Calculated properties

Compound  Space group  Case  Theory  Remark  Result  experiment
Mg2SiTe4  I-42m, no. 121  -  r²SCAN  -  ΔE_f -0.62 eV per atom  -
LaPd2  Fd-3m, no. 227  -  PBEsol+DMFT  -  maximum PM-phase persistent d-shell moment 0.015 μB; largest instantaneous d-shell magnetic moment 0.722 μB; mass enhancement factor 1.015  -
VRuCoSi3  R3m, no. 160  -  GGA-PBEsol  -  density of states within about 0.2 eV of the Fermi energy 0.717 states/eV per atom  -
In6NP4As  P3m1  -  optPBE-vdW  -  mean atomic volume 25.5 Å³/atom  -
SnGe5Pb2  R3m, no. 160  -  WC  -  ΔE_f 0.20 eV per atom  -
Mo5Ru3  Cmmm, no. 65  -  r²SCAN  -  density of states within about 0.2 eV of the Fermi energy 0.987 states/eV per atom  -
Al4GaN5  Immm, no. 71  -2.4% biaxial strain in the (001) plane  r²SCAN  -  mean atomic volume 8.1 Å³/atom  -
SiGeCl4  Pmn2_1, no. 31  +1% biaxial strain in the (100) plane  r2SCAN+D3(BJ)  -  total energy per atom referenced to zero strain 0.286 meV atom⁻¹; mean in-plane stress (negative in compression) 0.160 GPa  -
magnesium thioaluminate  P-42m, no. 111  -  GGA-PBEsol  -  min. optical phonon freq. at Γ (imag. as negative) 125.5 cm-1  -
SrNb2Si2C  P4/mmm  -  SOGGA11  -  density of states within about 0.2 eV of the Fermi energy 0.498 states/eV per atom; Hill shear modulus 72.67 GPa; E_VRH 179.8 GPa; elastic tensor component C11 262.2 GPa; elastic tensor component C12 87.32 GPa; elastic tensor component C13 49.29 GPa  -
AuSnSb  Pmn21  -  GGA-PBEsol  -  polycrystalline P-wave velocity 3.415 km s⁻¹; S-wave velocity of the polycrystalline material 1.590 km s⁻¹; Θ_D (elastic) 181.6 K  -
B4P2AsSb  P-4m2, no. 115  -3% uniaxial strain along [001]  PBEsol on HSE06 bands with spin–orbit coupling  doubtful  directionally averaged electron mobility at 300 K 1572 cm²/(V s); electron mobility along the stress direction at 300 K 264.8 cm²/(V s); average electron mobility perpendicular to the stress at 300 K 2225 cm²/(V s); one-third of the trace of the hole mobility tensor at 300 K 3007 cm²/(V s); longitudinal hole mobility μ_h (along the stress, T = 300 K) 3026 cm²/(V s); mean transverse hole mobility μ_h (⊥ loading axis, T = 300 K) 2997 cm²/(V s)  -
Ti2Si  P4/nmm  -  MS1  -  mean atomic volume 15.8 Å³/atom  -
KCuS  Pnma, no. 62  -  PET-OMAD-S (machine-learned potential)  -  min. optical phonon freq. at Γ (imag. as negative) 23.56 cm-1  -
mercuric bromide  P3m1, no. 156  on the lattice of CdBr2  HSE  -  theoretical bandgap energy 2.41 eV  unstrained HgBr2 (Cmc21): band gap 3.6 eV (diffuse reflectance)
BaSrAg4  Immm  -  HISS  -  theoretical bandgap energy 0.00 eV  -